Computed values

We ran MS1 on HfZr2Ge2 (P3m1) and found that its density of states within about 0.2 eV of the Fermi level is 0.602 states/eV per atom. When Zr5Sb4 (P63/mcm) (-1% biaxial strain in the (11-20) plane) is calculated with PBEsol, the volume is 21.3 Å³ per atom. When Ti2Pt3Ni3 (Pmmm) (+1% uniaxial strain along [010]) is calculated with r2SCAN, the lattice constant a is 3.703 Å, the lattice constant b is 3.834 Å, the lattice constant c is 7.540 Å, the density is 13.29 g/cm³, the mean distance to the nearest neighbour is 2.613 Å and the shortest distance from Pt to its first shell of neighbours is 2.595 Å. When rhombohedral CrN4Nb3 (R-3m) (with the lattice vectors of Hf3CrN4) is calculated with SCAN+rVV10 (remark: doubtful), the density of states within about 0.2 eV of the Fermi level is 0.437 states/eV per atom and the largest spin moment on one atom is 2.587 μB. We ran HSE06+D3(BJ) on cubic C4H6AuF6N2P (Pa-3) (uniaxially strained by +1% along [110]) (remark: doubtful: the cells may differ in a second way, such as a distortion that only some of them made, so their differences needn't come from the stated change) and found that its theoretical smallest direct gap is 5.904 eV. When tetragonal Pt2Si ((100) in-plane biaxial strain of +3.6%) is calculated with HSE06, the density of states within about 0.2 eV of the Fermi level is 0.204 states/eV per atom, the mean Fermi velocity is 13.09 10⁵ m/s, the energy relative to the unstrained cell is 24.91 meV/atom and the mean in-plane stress, positive in tension is 6.654 GPa. When tetragonal IrMn (P4/mmm) (+3.6% [110]/[001] shear strain) is calculated with BEEF-vdW, the net moment is 0.00 μB per atom. We ran HSE06 on monoclinic Co2Fe5Ni5 (C2/m) and found that its net moment is 1.88 μB per atom. When tetragonal AlCo4GeMn2 (P4/mmm) (uniaxially strained by +3% along [001]) is calculated with WC, the density of states within about 0.2 eV of the Fermi level is 0.428 states/eV per atom, the spin polarisation near the Fermi level is 91.75 % and the largest spin moment on one atom is 2.780 μB. When tetragonal Cd4MnPd5 (P4/mmm) is calculated with HSE06 (remark: not the ground state), the density of states within about 0.2 eV of the Fermi level is 0.279 states/eV per atom, the spin polarisation near the Fermi level is 0.78 % and the largest spin moment on one atom is 4.485 μB. When tetragonal Ga2Se2Te (I41md) is calculated with LDA, the mean electron mass is 0.33 electron masses. In the lab, F2Pd (P42/mnm) shows a volume of 13.87 Å³/atom (diffraction). We ran r2SCAN on tetragonal F2Pd (remark: doubtful: a missing or small moment may come from starting with too little spin, or none) and found that its volume is 13.5 Å³ per atom. When Ba2AlP2 (Cmc21) is calculated with PBEsol, the energy of formation is -0.89 eV per atom. We ran PBEsol on orthorhombic Ag2GeO4Pb (I222) and found that its theoretical smallest direct gap is 1.084 eV. We ran OFR2 on monoclinic Cu2SeTe3V (Cm) and found that its density of states within about 0.2 eV of the Fermi level is 0.631 states/eV per atom. When tetragonal CrFeNi6 (P4/mmm) is calculated with PET-OMat-S (machine-learned potential) (remark: without LO-TO splitting), the top optical phonon is 276 cm⁻¹. We ran HSE06 on Y2C3N6 (R-3c) and found that its theoretical band gap is 5.27 eV. When tetragonal Au6GaPd (I4/mmm) is calculated with r2SCAN, the volume is 16.9 Å³ per atom. We ran PBEsol on tetragonal AlAuCu2 (P4/mmm) and found that its volume is 13.5 Å³ per atom. We ran rev-vdW-DF2 on hexachlorobenzene (C6Cl6) (remark: doubtful: the pseudopotential, basis or grid may have caused an error) and found that its mean electron mass is 2.82 electron masses. When rhombohedral Fe3InMg2 (R-3m) is calculated with BLYP (remark: doubtful: it includes the strain energy of another functional's geometry), the energy of formation is 0.19 eV per atom. When tetragonal Ag2MgSn (P4/mmm) is calculated with HISS, the lowest optical phonon at the zone centre (negative if imaginary) is 75.08 cm⁻¹. When Ti12CO3N2 (Cmm2) (at 2.5 GPa) is calculated with HSE06, the density of states within about 0.4 eV of the Fermi level is 0.364 states/eV per atom. We ran r2SCAN on an isolated sheet of BiIO (both in-plane lattice constants changed by +0.75%) and found that its mean electron mass is 0.19 electron masses. When cubic HgLiPtV (F-43m) is calculated with PBEsol (remark: without LO-TO splitting), the top optical phonon is 388 cm⁻¹. We ran WC on monoclinic In4S4SeTe (C2/m) and found that its density of states within about 0.2 eV of the Fermi level is 0.408 states/eV per atom. We ran rev-vdW-DF2 on trigonal S3Se7Sn3V2 (P3m1) (with the lattice vectors of V2Pt3S3Se7) and found that its density of states within about 0.4 eV of the Fermi level is 0.438 states/eV per atom, its spin polarisation near the Fermi level is 62.61 % and its largest spin moment on one atom is 1.383 μB. When Hf6CoGa2 (P-62m) (at 8 GPa) is calculated with PBEsol, the reflectance at 589 nm is 51.68 %, the refractive index at 589 nm is 3.493, the extinction coefficient at 589 nm is 2.955, the refractive index at 193 nm is 1.532 and the extinction coefficient at 193 nm is 2.234. When rhombohedral Cd7Se5Te2 (R3m) is calculated with r2SCAN, the density is 5.561 g/cm³, the mean distance to the nearest neighbour is 2.680 Å, the lattice constant a is 4.427 Å, the lattice constant c is 75.85 Å and the mean distance from the Cd site to its 4 nearest neighbours is 2.712 Å. When orthorhombic Bi3NbO7 (C2221) ((010) in-plane biaxial strain of +2.4%) is calculated with evGW0@r²SCAN, the theoretical smallest direct gap is 3.123 eV. When monoclinic CrNb3 (C2/m) is calculated with r²SCAN-L, the volume is 16.5 Å³ per atom. We ran SevenNet-l3i5 (machine-learned potential) on tetragonal Ga10NbNi2TaTi2 (I4/mmm) and found that its elastic constant C44 is 20.94 GPa, its Poisson's ratio (Hill average) is 0.415, its longitudinal speed of sound in a polycrystal is 4.305 km/s, its transverse speed of sound in a polycrystal is 1.638 km/s and its elastic Debye temperature is 221.6 K.